Task: estimate the PBE0@PBE result for a two-dimensional (2D) nanosheet of In₃Al₂GaSe₄Te₂ (uniaxial Δa/a_0 = +1.5%, with a the shortest lattice vector).
Answer: computed direct band gap 3.054 eV

Q: What does revPBE+D3(BJ) give for spinel ZnAl₂S₄?
A: The computed direct band gap is 2.576 eV.

Q: What does r2SCAN0 give for Ge₇Si in P3m1?
A: The computed direct band gap is 1.418 eV.

Q: What does GW (G0W0@PBE) give for SnSiC₂ in P-4m2 (+3% (110) biaxial strain, out-of-plane dimension fixed)?
A: The computed direct band gap is 2.392 eV.

Task: estimate the DFT (PBEsol) result for KNaTaNbO₆ in Pmmm.
Answer: computed direct band gap 1.855 eV

Q: What does DFT (PBEsol) give for InPOF₅ in C2/m?
A: The computed direct band gap is 2.939 eV.

Task: estimate the HSE06@PBE result for GeSi₂N₄ in Pm (+0.5% strain applied along the [100] axis).
Answer: computed direct band gap 5.060 eV

Task: estimate the GW (G0W0@PBEsol) result for Ba₂ZrTiO₆ in P4mm.
Answer: computed direct band gap 4.075 eV

Q: What does HSE06@PBE give for AgInAsCl in I212121 (-1% biaxial strain in the (001) plane) (remark: doubtful: the step to a band edge, which was taken from another method's bands, may not hold here)?
A: The computed direct band gap is 1.178 eV.

Q: What does DFT (PBE) give for alpha-cristobalite-like CO₂?
A: The computed direct band gap is 6.678 eV.

Task: estimate the HSE06@PBE result for SnGeSe₂ in Pmc2₁ (uniaxial strain ∥ [100]: -4.5%, transverse dimensions constant).
Answer: computed direct band gap 1.300 eV

Q: What does HSE03 give for AlTaO4 in Cmc21?
A: The computed direct band gap is 4.580 eV.

Task: estimate the DFT (PBE) result for wurtzite BeTe in P6₃mc.
Answer: computed direct band gap 2.717 eV
When BeTe (F-43m) is measured, the smallest direct gap is 4.1 eV (298 K).

Q: What does RPBE give for AgCl in F-43m?
A: The computed direct band gap is 1.588 eV.
As measured, AgCl (phase not stated) has a smallest direct gap of 5.46 eV (4.2 K, exciton peak plus binding energy, optical absorption).

Q: What does r2SCAN meta-GGA give for InGa₂AlSb₄ in R3m (+3% (0001) biaxial strain) (remark: doubtful: the gap is so narrow that the bands may be crossed or inverted)?
A: The computed direct band gap is 0.119 eV.

Task: estimate the GW (G0W0@LDA) result for rock salt PbS.
Answer: computed direct band gap 0.871 eV
As measured, it has a smallest direct gap of 0.41 eV (rocksalt, 300 K).

Task: estimate the HSE06@PBE result for Zn₄S₃Te in P3m1.
Answer: computed direct band gap 1.107 eV

Task: estimate the DFT (PBEsol) result for In₂AlPSb₂ in Imm2 (remark: doubtful: the gap is so narrow that the bands may be crossed or inverted).
Answer: computed direct band gap 0.065 eV

Task: estimate the DFT (PBEsol) result for In₂AlN₃ in Cmc2₁ (+2.25% (100) biaxial strain).
Answer: computed direct band gap 0.374 eV

Task: estimate the HSE06 hybrid DFT result for Sc₂GaAlO₆ in Cm (-1% strain applied along the [010] axis).
Answer: computed direct band gap 4.659 eV

Q: What does DFT-LDA give for Zn₇S₆Se in R3m?
A: The computed direct band gap is 1.522 eV.

Q: What does HSE06@PBE give for GeSi₃O₈ in Fmm2?
A: The computed direct band gap is 6.673 eV.

Q: What does HSE06@PBE give for rock salt TlI (+0.5% (001) biaxial strain)?
A: The computed direct band gap is 2.751 eV.
As measured, unstrained TlI (Cmcm) has a band gap of 2.79 eV.

Q: What does HSE06@PBE give for rutile SnO₂?
A: The computed direct band gap is 3.046 eV.
Experiment gives SnO2 (P42/mnm) a band gap of 3.6 eV (300 K, optical).

Task: estimate the HSE06@PBE result for BaAl₂B₂O₇ in R32.
Answer: computed direct band gap 6.487 eV
In experiments on it, the optical gap is 6.19 eV.

Q: What does HSE06 hybrid DFT give for Mg₂AsI in R3m?
A: The computed direct band gap is 1.467 eV.

Task: estimate the HSE06@PBE result for a two-dimensional (2D) nanosheet of Sn₂S₃Se.
Answer: computed direct band gap 1.941 eV

Task: estimate the HSE06@PBE result for AuGaGeSe₄ in I-4.
Answer: computed direct band gap 1.247 eV

Q: What does HSE06 hybrid DFT give for a two-dimensional (2D) nanosheet of Zr₄Se₄TeS₃?
A: The computed direct band gap is 0.968 eV.

Q: What does DFT (PBE) give for GeTi₂O₆ in C222?
A: The computed direct band gap is 3.693 eV.

Task: estimate the HSE06 hybrid DFT result for SrCaZr₂O₆ in P4/mmm.
Answer: computed direct band gap 5.275 eV

Q: What does DFT (PBEsol) give for a sheet of Sn2PtS4Se2 (-0.8% biaxial strain in its plane)?
A: The computed direct band gap is 1.652 eV.